Computed values

compound, space group, case, experiment, functional, remark, result
cubic perovskite KNbO3, -, -, "KNbO3 (orthorhombic perovskite, Amm2): formation enthalpy -1336 kJ/mol, or -2.769 eV/atom (powder, 298 K, oxide melt solution calorimetry with thermochemical cycle)", WC, -, E_form -2.77 eV per atom
antiperovskite Ca3PbO, Pm-3m, "+2% uniaxial strain along [110], other dimensions held", -, MACE-MPA-0 (machine-learned potential), -, elastic strain energy 3.146 meV atom⁻¹; uniaxial tensile stress (negative in compression) 2.080 GPa
SrBiNO2, I4/mcm, at 7.5 GPa, -, PET-OMAD-S (machine-learned potential), -, V/N 13.9 Å³/atom
RuSi2, Fm-3m, on the lattice of NiSi2, -, PBE, without LO-TO splitting, highest optical phonon frequency at Γ 346 cm-1
Al2 Ga1 In3 N6, Cm, -2% uniaxial strain along [100], -, PBEsol, -, elastic strain energy 3.436 meV atom⁻¹; uniaxial tensile stress (negative in compression) -3.995 GPa
beta′-AgZn, Pm-3m, -1.5% biaxial strain in the (001) plane, -, PET-OMat-S (machine-learned potential), -, elastic strain energy 0.231 meV atom⁻¹; ⟨σ_∥⟩ (tension positive) -0.091 GPa
Ta2CN, C2/m, -, -, r2SCAN, -, E_form -0.90 eV per atom
Ca3WO6, P21/c, -0.8% biaxial strain in the (001) plane, -, HSE06@PBE, -, "computed direct gap E_g,dir 5.199 eV"
BSb, -, "sheet, -1% biaxial strain in its plane", -, HSE06@PBE, -, "computed direct gap E_g,dir 0.504 eV"
S8 Ti5 Tl1, C2/m, "+2.4% biaxial strain in the (001) plane, other dimensions held", -, r2SCAN, -, elastic strain energy 8.842 meV atom⁻¹; ⟨σ_∥⟩ (tension positive) 3.311 GPa
Mn1 Te1, Cmcm, -3% uniaxial strain along [010], -, PBEsol, -, total magnetic moment per atom 0.00 μB/atom
InGa3Se3S, P3m1, +4.5% uniaxial strain along [1-100], -, PBE+D3(BJ), -, lowest q = 0 optical phonon frequency ν_opt (minus sign if imaginary) 19.40 cm-1